At the HISS+SOC level, the rhombohedral AlAs2Ga4P3 (11-20) surface (R3m, no. 160) (thickness t = 5.9 Å) shows a computed lowest direct band-gap energy E_dir of 1.387 eV.
At the HSE06+D3(BJ) level, a freestanding sheet of orthorhombic S4SnTe (Pmn21, no. 31) (1L nanosheet) shows a computed lowest direct band-gap energy E_dir of 1.649 eV and an orientationally averaged effective hole mass (harmonic average) of 0.479 m0.
According to DFT-r2SCAN, the (11-20) surface of InGa4N2As3 (R3m) (7.4 Å film) has a computed lowest direct band-gap energy E_dir of 1.241 eV.
According to r2SCAN+D3(BJ), the orthorhombic Ag2GeS2Se (100) surface (Cmc21, no. 36) (thickness t = 5.9 Å) has a computed lowest direct band-gap energy E_dir of 1.951 eV.
According to DFT-HSE06, the triclinic Mg2Pb2Se3Te (010) surface (P1, no. 1) (thickness t = 8.3 Å) has a computed lowest direct band-gap energy E_dir of 2.094 eV.
According to HSEsol, the triclinic As3Ga3InP (010) surface (P1, no. 1) (thickness t = 4.0 Å) has a computed lowest direct band-gap energy E_dir of 2.488 eV.
According to evGW0@r2SCAN, a freestanding sheet of hexagonal In2SeTe (P63mc, no. 186) (1L nanosheet) has a computed lowest direct band-gap energy E_dir of 2.734 eV.
According to MS-PBEl, a freestanding sheet of monoclinic BiInS (C2/m, no. 12) (3 ML) has a computed lowest direct band-gap energy E_dir of 0.952 eV.
At the N12-SX level, the (110) surface of Sr2PtH6 (Cmce) (5.1 Å film) shows a computed lowest direct band-gap energy E_dir of 3.501 eV.
At the HISS+SOC level, the orthorhombic CuInTe2 (100) surface (Pmn21, no. 31) (thickness t = 8.8 Å) shows a computed lowest direct band-gap energy E_dir of 1.458 eV. In the lab, bulk CuInTe2 (I-42d) shows a band gap of 0.95 eV.
At the DFT-PBEsol level, the monoclinic In2N4ScY (010) surface (P21/m, no. 11) (thickness t = 6.6 Å) shows a computed lowest direct band-gap energy E_dir of 0.266 eV.
According to HISS, trigonal N2SeTh2 (P-3m1, no. 164) has a computed lowest direct band-gap energy E_dir of 2.916 eV.